Simulation summary

WNb2Zr3N6 in P3m1 by r2SCAN+SOC -> cell volume per atom 11.2 Å³ per atom
AlGaIn2P4 in P3m1, under 6 GPa by PBEsol+SOC -> cell volume per atom 21.2 Å³ per atom
B3N2P in I-4m2, +4.5% uniaxial strain along [100], other dimensions held by DFT (PBEsol) -> E_strain 26.27 meV atom⁻¹, longitudinal stress in uniaxial tension (+) or compression (−) 23.70 GPa
GaCo4Y in F-43m by rMS-RPBEl -> cell volume per atom 13.7 Å³ per atom
ordered Hf0.5Ti0.5O2 in I4_1/amd by r2SCAN meta-GGA -> ω_max(Γ) of the simulation cell 929.9 cm^-1
Cs2TlVSe4 in I-42m, -2.25% uniaxial strain along [110] by r2SCANh -> cell volume per atom 35.9 Å³ per atom
L12 Pt3In in Pm-3m, +1.5% uniaxial strain along [111] by rev-vdW-DF2 -> cell volume per atom 16.4 Å³ per atom; vs observed: unstrained Pt3In (Pm-3m): volume 15.86 Å³/atom (diffraction)
In3AlSe6 in R3, -1.5% biaxial strain in the (0001) plane by DFT (PBEsol) -> average DOS within approximately ±0.2 eV of the Fermi level 0.103 states/eV per atom, E_strain 4.545 meV atom⁻¹, mean in-plane stress (negative in compression) -2.051 GPa
ScGe in Cmcm by WC -> calculated energy gap 0.00 eV
PbB2HfS6 in R-3 by DFT (PBEsol) (remark: without LO-TO splitting) -> highest phonon wavenumber at q = 0 (without LO–TO splitting) 821 cm^-1
Mo5V3 in P4/mmm, under 16 GPa by HSE06 hybrid DFT -> calculated energy gap 0.00 eV
A15 Nb3Si, biaxial ε∥ = +1%, (001) plane by PET-OMAD-S (machine-learned potential) -> cell volume per atom 16.4 Å³ per atom; vs observed: unstrained Nb3Si (Pm-3m): volume 18.79 Å³/atom (diffraction)
Pb3Sn3S4Se2 in P3m1, +2% uniaxial strain along [0001] by r2SCAN meta-GGA (remark: without LO-TO splitting) -> highest phonon wavenumber at q = 0 (without LO–TO splitting) 235 cm^-1
AlNi6Zr in P4/mmm by DFT (PBEsol) -> lowest ω_opt(Γ) (< 0 if imaginary) 143.4 cm^-1, phonon resistivity ρph perpendicular to c at T = 300 K 17.56 μΩ·cm, phonon-limited electrical resistivity ρc at 300 K 21.01 μΩ·cm, dimensionless electron–phonon coupling λel-ph 0.105, mean free path le of conduction electrons at 300 K 14.24 nm
L12 CuPd3 by vdW-DF-cx -> calculated energy gap 0.00 eV
Th2NAsO in P3m1, +1.5% (0001) biaxial strain, out-of-plane dimension fixed by PBEsol+SOC -> calculated direct band gap 0.925 eV